According to LDA, trigonal CuAl₂ in P-3m1, trigonal ((0001) biaxial strain, ε = +1.2%) has a density of states within about 0.2 eV of the Fermi level of 0.240 states/eV per atom and a mean Fermi velocity of 10.25 10⁵ m/s.
At the r2SCAN level, cubic FeYO₃ in Pm-3m, cubic (remark: doubtful) shows a volume of 10.9 Å³/atom. Measurements on FeYO3 (Pnma) find a volume of 11.19 Å³/atom (diffraction).
At the vdW-DF level, Pb2FeTaO6 in Fm-3m (no spin) shows a calculated band gap of 0.00 eV.
According to PET-OMAD-S (machine-learned potential), trigonal HgCdSbCl in P3m1, trigonal (at a pressure of 0.5 GPa) has a volume of 32.5 Å³/atom.
At the r2SCAN level, cubic SnC₇ in P-43m, cubic (remark: without LO-TO splitting) shows a highest zone-center phonon frequency of 1195 cm-1.
At the PBE+D3(BJ) level, Sn4SSe5Te2 in P3m1 (+3% biaxial strain in the (0001) plane) shows a volume of 26.7 Å³/atom.
At the SevenNet-l3i5 (machine-learned potential) level, monoclinic Sn₄CuAgNi₂ in P2/m, monoclinic (remark: without LO-TO splitting) shows a highest zone-center phonon frequency of 241 cm-1.
At the r2SCAN level, half-Heusler FeTaSb shows a mean electron effective mass of 0.35 m_e.
According to SCAN, trigonal Al₂ScGa₃N₆ in P31m, trigonal ((0001) biaxial strain, ε = -0.5%) has a hole mass (harmonic mean over directions) of 2.194 m_e.
According to MACE-MPA-0 (machine-learned potential), Zn2SeTe in P3m1 (remark: without LO-TO splitting) has a highest zone-center phonon frequency of 190 cm-1.
According to MACE-MPA-0 (machine-learned potential), orthorhombic Ga₂B₃N₄As in Imm2, orthorhombic (remark: doubtful: it relaxed to a cell whose proportions differ from the given one's by over 8%) has a bulk modulus of 203 GPa.
According to PET-MAD-S 1.6 (machine-learned potential), orthorhombic PbMg₇Se₆Te₂ in Amm2, orthorhombic (+2.4% uniaxial deformation along [001], cell otherwise fixed) has an energy relative to the unstrained cell of 2.928 meV/atom and a uniaxial stress, positive in tension of 1.293 GPa.